First-principles data

| compound | symmetry | case | measured | method | result |
|---|---|---|---|---|---|
| SrNiF6 | R-3m | - | a = 7.074, c = 6.656 Å (diffraction) | hybrid DFT (HSE06) | lattice constant a 7.180 Å; lattice constant c 6.660 Å; density 4.361 g/cm³; mean distance to the nearest neighbour 1.877 Å; shortest distance from Ni to its first shell of neighbours 1.764 Å; longest distance from Ni to its first shell of neighbours 1.764 Å |
| Hf3ZrC4 | P4/mmm | - | - | DFT (r2SCAN) | lattice constant a 3.294 Å; lattice constant c 9.315 Å; density 11.08 g/cm³; mean distance to the nearest neighbour 2.318 Å |
| PtRhB2 | I-4m2 | at 3 GPa | - | DFT (r2SCAN) | lattice constant a 3.772 Å; lattice constant c 7.401 Å; density 10.08 g/cm³; mean distance to the nearest neighbour 1.921 Å; shortest distance from Pt to its first shell of neighbours 2.133 Å; longest distance from Pt to its first shell of neighbours 2.133 Å |
| V3Pd2 | I4/mmm | - | - | DFT (r2SCAN) | lattice constant a 2.972 Å; lattice constant c 15.73 Å; density 8.741 g/cm³; mean distance to the nearest neighbour 2.566 Å; mean distance from V to its 8 nearest neighbours 2.563 Å |
| ScInAl2N4 | C2/m | +0.8% biaxial strain in the (100) plane | - | DFT (r2SCAN) | lattice constant a 10.19 Å; lattice constant b 3.088 Å; lattice constant c 5.302 Å; density 5.452 g/cm³; mean distance to the nearest neighbour 2.120 Å; shortest distance from In to its first shell of neighbours 2.265 Å |
| Ba3In2O6 | I4/mmm | - | a = 4.187, c = 21.704 Å (diffraction) | DFT (r2SCAN) | lattice constant a 4.203 Å; lattice constant c 21.65 Å; density 6.406 g/cm³; mean distance to the nearest neighbour 2.253 Å; shortest distance from In to its first shell of neighbours 2.080 Å; longest distance from In to its first shell of neighbours 2.138 Å |
| BeAg2TiSe4 | I-4 | at 3 GPa | - | DFT (r2SCAN) | lattice constant a 5.776 Å; lattice constant c 10.69 Å; density 5.479 g/cm³; mean distance to the nearest neighbour 2.326 Å; shortest distance from Se to its first shell of neighbours 2.201 Å; longest distance from Se to its first shell of neighbours 2.622 Å |
| GeSiCSn | Cc | at 2.5 GPa | - | hybrid DFT (HSE06) | lattice constant a 7.439 Å; lattice constant b 7.440 Å; lattice constant c 6.112 Å; density 5.536 g/cm³; mean distance to the nearest neighbour 2.101 Å; shortest distance from Si to its first shell of neighbours 1.909 Å |
| HfTi2C3 | P-3m1 | at 15 GPa | - | DFT (PBEsol) | lattice constant a 3.587 Å; lattice constant c 12.87 Å; density 7.184 g/cm³; mean distance to the nearest neighbour 2.068 Å; shortest distance from Ti to its first shell of neighbours 2.062 Å; longest distance from Ti to its first shell of neighbours 2.166 Å |
| NbVW | P-3m1 | - | - | DFT (r2SCAN) | lattice constant a 4.457 Å; lattice constant c 5.466 Å; density 11.57 g/cm³; mean distance to the nearest neighbour 2.684 Å; shortest distance from Nb to its first shell of neighbours 2.664 Å; longest distance from Nb to its first shell of neighbours 3.192 Å |
| Sc5InAlN7 | R3m | - | - | DFT (r2SCAN) | lattice constant a 3.164 Å; lattice constant c 53.86 Å; density 4.958 g/cm³; mean distance to the nearest neighbour 2.218 Å |
| MgGeP2 | I-42d | +2.4% uniaxial strain along [001] | unstrained MgGeP2 (sphalerite, F-43m): density 2.92 g/cm³ (298 K, X-ray) | DFT (r2SCAN) | lattice constant a 5.717 Å; lattice constant c 10.87 Å; density 2.970 g/cm³; mean distance to the nearest neighbour 2.390 Å; shortest distance from Mg to its first shell of neighbours 2.539 Å; longest distance from Mg to its first shell of neighbours 2.539 Å |
| GaAl3BP5 | R3m | -2% biaxial strain in the (0001) plane | - | DFT (r2SCAN) | lattice constant a 3.675 Å; lattice constant c 46.66 Å; density 2.888 g/cm³; mean distance to the nearest neighbour 2.224 Å; shortest distance from P to its first shell of neighbours 1.961 Å; longest distance from P to its first shell of neighbours 2.373 Å |
| Cd4SSe3 | R3m | - | - | DFT (r2SCAN) | lattice constant a 4.290 Å; lattice constant c 42.08 Å; density 5.337 g/cm³; mean distance to the nearest neighbour 2.612 Å |
| hexagonal HgO | - | +3% biaxial strain in the (11-20) plane | unstrained HgO (P3121): a = 3.577, c = 8.681 Å (diffraction); unstrained HgO (trigonal, P3121): density 11.14 g/cm³ | r2SCAN+D3(BJ) | lattice constant a 3.646 Å; lattice constant c 9.024 Å; density 10.69 g/cm³; strain normal to the (11-20) plane -2.572 % |
| Cd4Hg2STe5 | P3m1 | -2% biaxial strain in the (0001) plane | - | DFT (r2SCAN) | lattice constant a 4.479 Å; lattice constant c 22.71 Å; density 6.401 g/cm³; mean distance to the nearest neighbour 2.747 Å; shortest distance from S to its first shell of neighbours 2.535 Å; longest distance from S to its first shell of neighbours 2.671 Å |
| Ti2CoAl | F-43m | - | - | DFT (PBEsol) | lattice constant a 6.061 Å; density 5.419 g/cm³; mean distance to the nearest neighbour 2.625 Å |
| Cs2TeI6 | Fm-3m | - | a = 11.7 Å, density 4.83 g/cm³ (K2PtCl6 type, calculated from X-ray cell, X-ray powder diffraction) | DFT (r2SCAN) | lattice constant a 11.90 Å; density 4.556 g/cm³; mean distance to the nearest neighbour 3.235 Å; mean distance from I to its nearest neighbour 2.957 Å |
| Sr4SnTe5 | I4/mmm | +1.5% uniaxial strain along [001] | - | DFT (r2SCAN) | lattice constant a 4.689 Å; lattice constant c 33.82 Å; density 4.944 g/cm³; mean distance to the nearest neighbour 3.312 Å; shortest distance from Sn to its first shell of neighbours 3.304 Å; longest distance from Sn to its first shell of neighbours 3.316 Å |
| LiScC | F-43m | - | - | DFT (r2SCAN) | lattice constant a 5.318 Å; density 2.822 g/cm³; mean distance to the nearest neighbour 2.303 Å |
| Sn5GeSi3C | Cm | - | - | DFT (r2SCAN) | lattice constant a 21.48 Å; lattice constant b 4.123 Å; lattice constant c 5.841 Å; density 5.082 g/cm³; mean distance to the nearest neighbour 2.399 Å; β of the conventional cell 105.6 ° |
| Rb2TeO4 | I4/mmm | - | - | DFT (r2SCAN) | lattice constant a 4.008 Å; lattice constant c 14.07 Å; density 5.328 g/cm³; mean distance to the nearest neighbour 2.184 Å |
| SnSi3 | R-3m | -1.5% biaxial strain in the (0001) plane | - | DFT (r2SCAN) | lattice constant a 3.986 Å; lattice constant c 40.09 Å; density 3.666 g/cm³; mean distance to the nearest neighbour 2.403 Å; shortest distance from Si to its first shell of neighbours 2.343 Å; longest distance from Si to its first shell of neighbours 2.601 Å |
| NbVN2 | Imm2 | - | - | DFT (PBEsol) | lattice constant a 2.846 Å; lattice constant b 5.490 Å; lattice constant c 4.904 Å; density 7.449 g/cm³; mean distance to the nearest neighbour 2.116 Å; shortest distance from Nb to its first shell of neighbours 2.121 Å |
| TaNb4Mo | Cmmm | - | - | DFT (r2SCAN) | lattice constant a 3.265 Å; lattice constant b 13.91 Å; lattice constant c 4.636 Å; density 10.23 g/cm³; mean distance to the nearest neighbour 2.792 Å; shortest distance from Nb to its first shell of neighbours 2.767 Å |
| Y2Fe2CSi2 | C2/m | at 4.5 GPa | - | DFT (r2SCAN) | lattice constant a 10.43 Å; lattice constant b 3.883 Å; lattice constant c 6.660 Å; density 5.725 g/cm³; mean distance to the nearest neighbour 2.125 Å; shortest distance from Y to its first shell of neighbours 2.540 Å |
| ZnInAlSeTe3 | P1 | - | - | hybrid DFT (HSE06) | lattice constant a 5.972 Å; lattice constant b 5.968 Å; lattice constant c 7.358 Å; density 5.127 g/cm³; mean distance to the nearest neighbour 2.555 Å |
| AgInSe2 | P3m1 | - | AgInSe2 (chalcopyrite, I-42d): density 5.81 g/cm³ (X-ray) | DFT (r2SCAN) | lattice constant a 4.317 Å; lattice constant c 7.040 Å; density 5.564 g/cm³; mean distance to the nearest neighbour 2.584 Å |
| LuScTe2BrCl | Pmm2 | +1.5% biaxial strain in the (001) plane | - | HSE06+D3 | lattice constant a 4.070 Å; lattice constant b 5.993 Å; lattice constant c 8.047 Å; density 4.995 g/cm³; mean distance to the nearest neighbour 2.760 Å; shortest distance from Lu to its first shell of neighbours 2.761 Å |
| K2PCl5 | I4mm | - | - | DFT (r2SCAN) | lattice constant a 7.271 Å; lattice constant c 8.507 Å; density 2.115 g/cm³; mean distance to the nearest neighbour 2.562 Å |
| ScPtPdZn | I-4m2 | - | - | DFT (r2SCAN) | lattice constant a 4.127 Å; lattice constant c 7.336 Å; density 10.95 g/cm³; mean distance to the nearest neighbour 2.761 Å |
| orthorhombic PtGe | - | -3% biaxial strain in the (001) plane | PtGe (Pnma): a = 5.719, b = 3.697, c = 6.084 Å (diffraction, on the paper's own axes) | DFT (r2SCAN) | lattice constant a 5.603 Å; lattice constant b 3.606 Å; lattice constant c 6.334 Å; density 13.89 g/cm³; mean distance to the nearest neighbour 2.468 Å; shortest distance from Pt to its first shell of neighbours 2.468 Å |